Nb-W-Mo compound NbWMo (No. 67), P = 16 GPa / DFT-PBEsol / average volume per atom: 15.2 Å3/atom
NbIr2Rh (Cmcm) / MACE-MPA-0 (machine-learned potential) / average volume per atom: 15.0 Å3/atom
hafnium vanadium tungsten oxide HfV2WO10 (No. 75) / DFT-r2SCAN (remark: doubtful: the cell's symmetry or starting geometry may have kept it from a lower structure) / average volume per atom: 13.4 Å3/atom
lanthanum scandium oxide LaScO3 (No. 13) / DFT-PBEsol / average volume per atom: 13.3 Å3/atom; vs experimental value: LaScO3 (Pnma): volume 13.31 Å³/atom (diffraction)